DFT results

SiSn in P3̄m1, #164 by GFN1-xTB (tight binding) → volume 26.4 Å^3/atom
β-P₄S₅ by rev-vdW-DF2 → volume 22.5 Å^3/atom [experimental value: volume 23.20 Å³/atom (diffraction)]